formula	space group	theory	remark	result	measured
hcp Cd	-	rev-vdW-DF2	-	longitudinal acoustic velocity (vL) 2.86 km/s; shear-wave speed 1.38 km/s; Debye temperature 163 K	longitudinal speed of sound 2.78 km/s (plate (bulk) velocity), transverse speed of sound 1.5 km/s (293 K, isotropic solid), Debye temperature 160 K (representative value)
BaNd2ZnO5	I4/mcm	r²SCAN	-	electronic contribution to the dielectric constant 4.44	-
U3Si	I4/mcm	PET-OMATPES (a learned potential that was trained on r2SCAN), at its own relaxed structure and not DFT's	-	formation energy per atom -0.3 eV atom⁻¹	formation enthalpy -0.271 eV per atom (at 298 K, by calorimetry)
haydeeite (Cu3Mg(OH)6Cl2)	-	BEEF-vdW	-	volume 12 Å³/atom	volume 10.88 Å³/atom (293 K, diffraction)
Zr2Co	I4/mcm	revPBE	-	volume 19 Å³/atom	volume 18.62 Å³/atom (diffraction)
BaSO4	Pnma	r2SCAN+D4	-	formation energy per atom -2.5 eV atom⁻¹	formation enthalpy -1473.2 kJ/mol (298 K)
312 MAX phase Ti3GeC2	-	r2SCAN+rVV10	-	formation energy per atom -1.0 eV atom⁻¹	-
MnPSe3	R-3	RPBE	it relaxed far from the starting structure	formation energy per atom -0.3 eV atom⁻¹	-
D022 TaPd3	I4/mmm	BLYP	-	cell parameter a 3.989 angstrom; cell parameter along the c axis 8.203 angstrom	a = 3.89 Å (TiAl3 type (DO22))
aragonite-type SrCO3	-	rVV10	-	single-crystal elastic constant C33 105 GPa; single-crystal elastic constant C44 36.2 GPa; single-crystal elastic constant C66 27.0 GPa	-
vacancy-ordered double perovskite Cs2TeBr6	Fm-3m	optB86b-vdW	-	formation energy per atom -1.2 eV atom⁻¹	-
NaI	Fm-3m	vdW-DF3-opt2	-	single-crystal elastic constant C33 38.3 GPa; single-crystal elastic constant C44 7.6 GPa; single-crystal elastic constant C66 7.6 GPa	C44 7.37 GPa (single crystal, 293 K, ultrasonic)
PrNi	Cmcm	vdW-DF2	-	volume 24 Å³/atom	volume 22.06 Å³/atom (diffraction)
Ba3P3O10Cl	Pca21	r²SCAN	-	cell parameter a 14.265 angstrom; b 5.607 angstrom; cell parameter along the c axis 14.203 angstrom	a = 14.277, b = 5.597, c = 14.159 Å (293 K, diffraction, on the paper's own axes)
pyrite FeS2	Pa-3	OFR2	-	spin contribution to the Fe magnetic moment 0.00 Bohr magnetons	-
Eu3In2P4	Pnnm	optB88-vdW	-	formation energy per atom -0.9 eV atom⁻¹	-